{"compound": "cubic Rb₂AgTlF₆", "space_group": "#225", "method": "DFT (PBEsol)", "volume [Å³ per atom]": 18.3}
{"compound": "Sr3Cu2Fe2O5S2", "space_group": "I4/mmm", "system": "-1% biaxial strain in the (001) plane", "method": "DFT (PBEsol)", "volume [Å³ per atom]": 13.6}
{"compound": "orthorhombic In₂SnS", "space_group": "#43", "method": "DFT (PBEsol)", "volume [Å³ per atom]": 30.5}
{"compound": "NiAs-type PtSn", "space_group": "#194", "method": "AM05", "volume [Å³ per atom]": 20.2, "experiment": "volume 19.81 Å³/atom (diffraction)"}
{"compound": "cubic SrCaY₄O₈", "space_group": "#216", "method": "DFT-LDA", "volume [Å³ per atom]": 15.5}
{"compound": "orthorhombic Ga₃Al₂AsNP₃", "space_group": "#20", "system": "+1.5% (001) biaxial strain", "method": "PET-MAD-S 1.6 (machine-learned potential)", "volume [Å³ per atom]": 18.7}
{"compound": "orthorhombic ordered Si₀.₅Ge₀.₅", "space_group": "#58", "method": "HSE06 hybrid DFT", "volume [Å³ per atom]": 21.3}
{"compound": "triclinic C₁₆H₄Cl₄As₄", "space_group": "#2", "system": "at 1.5 gigapascals", "method": "r²SCAN+D3(BJ)", "remark": "doubtful: it relaxed to a cell whose proportions differ from the given one's by over 8%", "volume [Å³ per atom]": 13.9}
{"compound": "tetragonal Pt₄Si", "space_group": "#129", "method": "MACE-MPA-0 (machine-learned potential)", "volume [Å³ per atom]": 15.6}
{"compound": "hexagonal TaGe", "space_group": "#194", "method": "DFT (PBEsol)", "volume [Å³ per atom]": 21.5}
{"compound": "rhombohedral ordered ZnS₀.₅Te₀.₅", "space_group": "#160", "method": "PET-OMAD-S (machine-learned potential)", "volume [Å³ per atom]": 23.5}
{"compound": "triclinic C₁₂H₁₀I₂CdN₂O₄", "space_group": "#2", "method": "rVV10", "volume [Å³ per atom]": 12.6}
{"compound": "rhombohedral W₂CoNiSi₂", "space_group": "#166", "method": "PET-OMat-S (machine-learned potential)", "volume [Å³ per atom]": 14.8}
{"compound": "monoclinic SrVI₄", "space_group": "#10", "method": "PET-OMat-S+D3(BJ) (machine-learned potential)", "volume [Å³ per atom]": 36.9}
{"compound": "hexagonal diamond Si", "space_group": "P63/mmc", "method": "PET-MAD-S 1.6 (machine-learned potential)", "volume [Å³ per atom]": 20.2, "experiment": "Si (Fd-3m): volume 20.02 Å³/atom (diffraction)"}
{"compound": "tetragonal Ti₃Au₂In", "space_group": "#123", "method": "HSE06 hybrid DFT", "remark": "doubtful", "volume [Å³ per atom]": 17.7}